## Ta₂AuCu (space group Pmmm, no. 47)
MACE-MPA-0 (machine-learned potential) results
Voigt–Reuss–Hill shear modulus: 59.63 GPa
Hill-averaged Young's modulus: 162.0 GPa
VRH Poisson's ratio: 0.359
polycrystalline longitudinal sound velocity: 4.127 km/s
aggregate shear-wave velocity V_S: 1.937 km/s
Θ_D (elastic): 256.2 K

## CaZnFe₄O₈ (space group R3m, no. 160)
SevenNet-0 (machine-learned potential) results
Voigt–Reuss–Hill shear modulus: 52.44 GPa
Hill-averaged Young's modulus: 139.2 GPa
elastic tensor component C11: 217.5 GPa
elastic tensor component C12: 105.1 GPa
elastic tensor component C13: 86.71 GPa
elastic tensor component C33: 218.7 GPa

## wurtzite InP (space group P63mc)
PBE+D3(BJ) results
Voigt–Reuss–Hill shear modulus: 30.49 GPa
Hill-averaged Young's modulus: 79.05 GPa
elastic tensor component C11: 108.7 GPa
elastic tensor component C12: 47.98 GPa
elastic tensor component C13: 35.42 GPa
experiment: InP (F-43m): shear modulus = 34.3 GPa (isotropic average of measured elastic constants); InP (zincblende, F-43m): Young's modulus = 92 GPa (single crystal, 300 K, any direction within (111) plane, derived from measured elastic constants, ultrasound velocity)

## Al₃V₃N₈ (space group P6̄, no. 174)
MACE-MPA-0 (machine-learned potential) results
Voigt–Reuss–Hill shear modulus: 38.21 GPa
Hill-averaged Young's modulus: 104.8 GPa
elastic tensor component C11: 176.6 GPa
elastic tensor component C12: 120.4 GPa
elastic tensor component C13: 91.76 GPa
elastic tensor component C33: 259.4 GPa

## Au₃Cu₅Sn₈ (space group Pm, no. 6)
PET-OMat-S (machine-learned potential) results
Voigt–Reuss–Hill shear modulus: 25.72 GPa
Hill-averaged Young's modulus: 69.09 GPa
VRH Poisson's ratio: 0.343
polycrystalline longitudinal sound velocity: 3.430 km/s
aggregate shear-wave velocity V_S: 1.676 km/s
Θ_D (elastic): 203.0 K

## Ba₂SrTi₃O₉ (space group P3m1, no. 156)
MACE-MPA-0 (machine-learned potential) results
Voigt–Reuss–Hill shear modulus: 54.11 GPa
Hill-averaged Young's modulus: 139.8 GPa
VRH Poisson's ratio: 0.292
polycrystalline longitudinal sound velocity: 5.789 km/s
aggregate shear-wave velocity V_S: 3.139 km/s
Θ_D (elastic): 442.3 K

## TaWRu₆ (space group P4/mmm, no. 123)
PET-OMat-S (machine-learned potential) results
Voigt–Reuss–Hill shear modulus: 135.7 GPa
Hill-averaged Young's modulus: 349.6 GPa
elastic tensor component C11: 394.4 GPa
elastic tensor component C12: 215.7 GPa
elastic tensor component C13: 218.8 GPa
elastic tensor component C33: 387.0 GPa

## ordered In₀.₅Al₀.₅As₀.₅Sb₀.₅ (space group P3m1, no. 156)
PBE+D3(BJ) results
Voigt–Reuss–Hill shear modulus: 26.77 GPa
Hill-averaged Young's modulus: 68.80 GPa
elastic tensor component C11: 92.68 GPa
elastic tensor component C12: 38.38 GPa
elastic tensor component C13: 26.54 GPa
elastic tensor component C33: 111.8 GPa

## barium aluminum tantalate (Ba₂AlTaO₆) (space group P4/mmm, no. 123)
PBEsol results
Voigt–Reuss–Hill shear modulus: 114.4 GPa
Hill-averaged Young's modulus: 280.9 GPa
elastic tensor component C11: 341.6 GPa
elastic tensor component C12: 105.6 GPa
elastic tensor component C13: 106.3 GPa

## K4LiAlF8 (space group C2/m)
PET-MAD-S 1.6 (machine-learned potential) results
Voigt–Reuss–Hill shear modulus: 21.79 GPa
Hill-averaged Young's modulus: 55.48 GPa
VRH Poisson's ratio: 0.273
polycrystalline longitudinal sound velocity: 4.984 km/s
aggregate shear-wave velocity V_S: 2.785 km/s
Θ_D (elastic): 378.9 K

## rock-salt magnesium monosulfide (space group Fm3̄m, no. 225)
PBE results
Voigt–Reuss–Hill shear modulus: 51.74 GPa
Hill-averaged Young's modulus: 125.9 GPa
elastic tensor component C11: 138.8 GPa
elastic tensor component C12: 41.63 GPa
elastic tensor component C44: 53.94 GPa

## ordered Hf₀.₂Zr₀.₄Ti₀.₄N (space group R3̄m, no. 166)
SevenNet-l3i5 (machine-learned potential) results
Voigt–Reuss–Hill shear modulus: 124.2 GPa
Hill-averaged Young's modulus: 318.3 GPa
elastic tensor component C11: 391.3 GPa
elastic tensor component C12: 156.5 GPa
elastic tensor component C13: 175.4 GPa
elastic tensor component C33: 390.3 GPa

## ordered CdS₀.₁₂₅Te₀.₈₇₅ (space group Pmmm, no. 47)
PET-OMAD-S (machine-learned potential) results
Voigt–Reuss–Hill shear modulus: 22.36 GPa
Hill-averaged Young's modulus: 59.14 GPa

## Bi₂TiCrO₈ (space group I4̄, no. 82)
PET-MAD-S 1.6 (machine-learned potential) results
Voigt–Reuss–Hill shear modulus: 42.05 GPa
Hill-averaged Young's modulus: 113.3 GPa
VRH Poisson's ratio: 0.347
polycrystalline longitudinal sound velocity: 5.068 km/s
aggregate shear-wave velocity V_S: 2.452 km/s
Θ_D (elastic): 350.9 K

## lithium yttrium fluoride (LiYF₄) (space group R3̄m, no. 166)
PET-MAD-S 1.6 (machine-learned potential) results
Voigt–Reuss–Hill shear modulus: 27.75 GPa
Hill-averaged Young's modulus: 71.38 GPa
elastic tensor component C11: 145.2 GPa
elastic tensor component C12: 59.08 GPa
elastic tensor component C13: 30.61 GPa
elastic tensor component C33: 51.29 GPa
experiment: LiYF4 (I41/a): shear modulus = 32 GPa, Young's modulus = 75 GPa

## lutetium orthoniobate (LuNbO₄) (space group P2/c, no. 13)
r2SCAN results
Voigt–Reuss–Hill shear modulus: 69.08 GPa
Hill-averaged Young's modulus: 182.1 GPa
VRH Poisson's ratio: 0.318
polycrystalline longitudinal sound velocity: 5.760 km/s
aggregate shear-wave velocity V_S: 2.976 km/s

## BiIn2GaO6 (space group R3)
MACE-MPA-0 (machine-learned potential) results
Voigt–Reuss–Hill shear modulus: 51.49 GPa
Hill-averaged Young's modulus: 136.6 GPa
elastic tensor component C11: 232.4 GPa
elastic tensor component C12: 127.0 GPa
elastic tensor component C13: 80.14 GPa
elastic tensor component C33: 170.0 GPa

## TiReFeNi (space group P4mm)
MACE-MPA-0 (machine-learned potential) results
Voigt–Reuss–Hill shear modulus: 45.76 GPa
Hill-averaged Young's modulus: 126.7 GPa
elastic tensor component C11: 201.6 GPa
elastic tensor component C12: 184.6 GPa
elastic tensor component C13: 159.2 GPa
elastic tensor component C33: 229.8 GPa

## Fe2MnPt3Ni2 (space group Cmmm)
SevenNet-0 (machine-learned potential) results
Voigt–Reuss–Hill shear modulus: 44.89 GPa
Hill-averaged Young's modulus: 112.0 GPa
VRH Poisson's ratio: 0.248
polycrystalline longitudinal sound velocity: 3.091 km/s
aggregate shear-wave velocity V_S: 1.790 km/s
Θ_D (elastic): 252.3 K

## Pb3SSe2 (space group Immm)
PET-MAD-S 1.6 (machine-learned potential) results
Voigt–Reuss–Hill shear modulus: 23.67 GPa
Hill-averaged Young's modulus: 61.36 GPa
VRH Poisson's ratio: 0.296
polycrystalline longitudinal sound velocity: 3.228 km/s
aggregate shear-wave velocity V_S: 1.737 km/s
Θ_D (elastic): 188.7 K

## CsSe₂O₆ (space group Fd3̄m, no. 227)
MACE-MPA-0 (machine-learned potential) results
Voigt–Reuss–Hill shear modulus: 66.60 GPa
Hill-averaged Young's modulus: 163.3 GPa
elastic tensor component C11: 190.1 GPa
elastic tensor component C12: 55.43 GPa
elastic tensor component C13: 52.46 GPa
elastic tensor component C33: 193.1 GPa

## ZrNbNi₂Si₄ (space group Pmmm, no. 47)
PET-OMat-S (machine-learned potential) results
Voigt–Reuss–Hill shear modulus: 29.66 GPa
Hill-averaged Young's modulus: 83.26 GPa
VRH Poisson's ratio: 0.404
polycrystalline longitudinal sound velocity: 5.537 km/s
aggregate shear-wave velocity V_S: 2.227 km/s
Θ_D (elastic): 308.9 K

## ordered Mg₀.₄Zn₀.₆S₀.₈Se₀.₂ (space group R3m, no. 160)
PET-MAD-S 1.6+D3(BJ) (machine-learned potential) results
Voigt–Reuss–Hill shear modulus: 26.06 GPa
Hill-averaged Young's modulus: 69.17 GPa
elastic tensor component C11: 104.6 GPa
elastic tensor component C12: 52.06 GPa
elastic tensor component C13: 42.38 GPa
elastic tensor component C33: 117.7 GPa

## ordered MgSn₀.₅Ge₀.₅O₃ (space group R3, no. 146)
MACE-MPA-0 (machine-learned potential) results
Voigt–Reuss–Hill shear modulus: 80.58 GPa
Hill-averaged Young's modulus: 205.0 GPa
elastic tensor component C11: 297.1 GPa
elastic tensor component C12: 119.9 GPa
elastic tensor component C13: 75.07 GPa
elastic tensor component C33: 235.2 GPa